Computed values

1. monoclinic HfO2 in P21/c: HSE06 lattice constant a 5.127 Å, lattice constant b 5.174 Å, lattice constant c 5.301 Å, cell angle β 99.57 degrees [expt.: a = 5.116, b = 5.172, c = 5.295 Å (on the paper's own axes)]
2. huntite-type YAB: vdW-DF-cx lattice constant a 9.328 Å, lattice constant c 7.218 Å [expt.: a = 9.293, c = 7.236 Å (diffraction)]